In(IO3)2(OH)·H2O (P-1): calculated and measured properties

Volume: calculated: r2SCAN+rVV10 12.46 Å³/atom | experiment: 13.04 Å³/atom (293 K, diffraction)